DFT results

ordered SnHf0.5Zr0.5O3 [P4/mmm, #123] was studied in PBEsol, where its cell volume per atom equals 14.0 A^3/atom. Gd3GaO6 [Cmc21, #36] was studied in PBE+U, where its a equals 9.072 Å, its unit-cell parameter b equals 11.38 Å and its cell parameter along the c axis equals 5.528 Å. Measurements on Gd3GaO6 (Cmc21) find a = 8.991, b = 11.28, c = 5.48 Å (on the paper's own axes). Within PBE, post-perovskite CaIrO3 (ε_biax = -0.8% in the (001) plane) is found to have an average DOS within approximately ±0.2 eV of the Fermi level of 0.671 states/eV per atom and a maximum local spin moment of 0.000 Bohr magnetons. V4CN3 [Cmmm, #65] was studied in LDA, where its average DOS within approximately ±0.2 eV of the Fermi level equals 0.716 states/eV per atom, its polycrystalline shear modulus in the Voigt-Reuss-Hill approximation equals 194.0 GPa, its Hill Young's modulus E_H equals 490.2 GPa, its polycrystalline Poisson's ratio ν (Hill average) equals 0.263, its longitudinal wave velocity of the polycrystalline aggregate equals 9.750 km/s and its transverse acoustic velocity v_T in polycrystalline form equals 5.526 km/s. perovskite GdScO3 (ε_biax = -0.5% in the (001) plane) was studied in PBE, where its cell volume per atom equals 12.7 A^3/atom. As measured, unstrained GdScO3 (Pnma) has a volume of 12.47 Å³/atom (diffraction). Within MACE-MPA-0 (machine-learned potential), WHf3O8 [C2/m] is found to have a cell volume per atom of 12.7 A^3/atom. FeCo3PtNi3 [Pmm2, #25] (uniaxial [010] strain of +2.4%) was studied in PBEsol, where its average DOS within approximately ±0.2 eV of the Fermi level equals 1.048 states/eV per atom, its spin polarization near the Fermi level equals -67.96 %, its maximum local spin moment equals 2.522 Bohr magnetons, its strain energy equals 6.664 meV per atom and its longitudinal stress in uniaxial tension (+) or compression (−) equals 7.954 GPa. Fe2Pt3Ni [P2/m, #10] (shear strain of +1.5% between the [001] and [010] directions) was studied in PBE, where its average DOS within approximately ±0.2 eV of the Fermi level equals 0.959 states/eV per atom, its spin polarization near the Fermi level equals -55.25 %, its maximum local spin moment equals 2.998 Bohr magnetons, its strain energy equals 0.697 meV per atom and its shear stress τ equals 1.068 GPa.